Calculations on ordered GaTe₀.₅Se₀.₂₅S₀.₂₅ in #8 with rev-vdW-DF2 yield a volume of 27.1 Å³/atom.
In experiments on LiCl (Fm-3m), the volume is 17.00 Å³/atom (diffraction). Calculations on rocksalt LiCl with r²SCAN yield a volume of 16.7 Å³/atom.
Calculations on LaOBiTe₂ (110) in #129 (film thickness 4.2 Å) with r2SCAN+D4 (remark: doubtful: the cells may differ in a second way, such as a distortion that only some of them made, so their differences needn't come from the stated change) yield an electron affinity of 4.08 eV.
Calculations on Nb at the W position in WTaTe₄ in #187 (1 out of 4) with rev-vdW-DF2 (remark: doubtful) yield a density of states within about 0.4 eV of the Fermi level of 0.562 states/eV per atom.
With GGA-PBEsol, we obtain for Ga2InAlO6 in Cm (remark: doubtful) a hole mass (harmonic mean over directions) of 3.823 m_e.
Calculations on a neutral Te-on-Mo antisite in WMoSe3Te in P3m1 (24-atom cell) with PBE+D3(BJ) yield a calculated widest gap near the Fermi level of 0.406 eV and a calculated gap between filled and empty levels of 0.031 eV.
Calculations on ordered SiSe₀.₅S₁.₅ in #5 with PET-OMat-S (machine-learned potential) yield a volume of 24.4 Å³/atom.
Calculations on a free-standing 2D crystal of TaNbWS₆ in #8 (2-layer slab) with PBE+D3(BJ) (remark: doubtful: the gap is so narrow that the bands may be crossed or inverted) yield a calculated band gap of 0.04 eV.